- NiAlF<sub>6</sub> (R-3): r2SCAN+U calculated band gap 1.54 eV
- LiWO3(OH)·H2O (P21): r2SCAN+rVV10 calculated band gap 2.76 eV
- Ba<sub>3</sub>Co(CN)<sub>3</sub> (P6<sub>3</sub>/m): HSE06 hybrid DFT calculated band gap 1.18 eV
- TlAg<sub>4</sub>Te<sub>3</sub> (P4/mmm): r2SCAN meta-GGA calculated band gap 0.00 eV
- cubic perovskite KPaO<sub>3</sub>: HSE06 hybrid DFT calculated band gap 5.03 eV
- MgGa<sub>2</sub>Te<sub>4</sub> (I-4): DD-r2SCANH with spin-orbit coupling calculated band gap 2.11 eV
- antifluorite Rb<sub>2</sub>O (Fm-3m): DD-r2SCANH with spin-orbit coupling calculated band gap 4.08 eV
- YB<sub>3</sub>O<sub>6</sub> (P-6c2): r2SCAN meta-GGA calculated band gap 4.90 eV
- NaFe<sub>2</sub>As<sub>2</sub> (I4/mmm), spin-restricted: r2SCAN meta-GGA calculated band gap 0.00 eV
- ZnBe<sub>2</sub>Cl<sub>6</sub> (Ibam): r2SCAN+rVV10 calculated band gap 5.81 eV
- CaHF (F-43m): HSE06 hybrid DFT calculated band gap 6.20 eV
- LiUSiO<sub>5</sub> (Pnma): r2SCAN meta-GGA calculated band gap 1.76 eV
- Rb<sub>2</sub>HfSe<sub>3</sub> (R-3): HSE06 hybrid DFT calculated band gap 2.86 eV
- LiAlO2 (I41/amd): HSE06 hybrid DFT calculated band gap 8.15 eV
- MgBe<sub>2</sub>As<sub>2</sub> (P-3m1): HSE06 with spin-orbit coupling calculated band gap 0.84 eV
- Li5AuN2 (P-3m1): DFT (PBEsol) calculated band gap 0.00 eV
- L-SbOF (Pnma): r2SCAN+D4 calculated band gap 3.49 eV
- ThTe<sub>5</sub> (P4/nmm): r2SCAN+rVV10 calculated band gap 0.00 eV
- Sn<sub>4</sub>SeBr<sub>6</sub> (Cm): r2SCAN+rVV10 calculated band gap 1.98 eV
- Ac<sub>3</sub>GeBr<sub>3</sub> (Pm-3m): r2SCAN+rVV10 calculated band gap 0.00 eV
- CsH<sub>2</sub>F<sub>3</sub> (Imm2): r2SCAN meta-GGA calculated band gap 7.49 eV
- Zn<sub>2</sub>P<sub>2</sub>S<sub>6</sub> (C2/m): HSE06 hybrid DFT calculated band gap 3.18 eV [measured: band gap 3.4 eV]
- Y<sub>2</sub>MgO<sub>4</sub> (Fd-3m): r2SCAN meta-GGA calculated band gap 4.45 eV
- CuGaGeTe<sub>4</sub> (I-4): HSE06 hybrid DFT calculated band gap 0.80 eV
- ThTe2 (Pnma): r2SCAN+rVV10 calculated band gap 0.31 eV
- AcTeBr (Pmmn): HSE06 hybrid DFT calculated band gap 3.00 eV
- LiBe<sub>2</sub>F<sub>5</sub> (P2<sub>1</sub>): r2SCAN+rVV10 calculated band gap 8.35 eV
- Ca<sub>3</sub>SbP (Pnma): HSE06 hybrid DFT calculated band gap 1.74 eV
- LiBS2 (I-42d): HSE06 hybrid DFT calculated band gap 3.38 eV
- 4H-SnS<sub>2</sub>: HSE06 hybrid DFT calculated band gap 2.15 eV [measured: band gap 2.22 eV (4-layer polytype, optical absorption)]
- BeThB<sub>2</sub>O<sub>6</sub> (P2<sub>1</sub>): r2SCAN meta-GGA calculated band gap 4.93 eV
- Li<sub>2</sub>ZnGeTe<sub>4</sub> (I-4): evGW0 calculated band gap 2.13 eV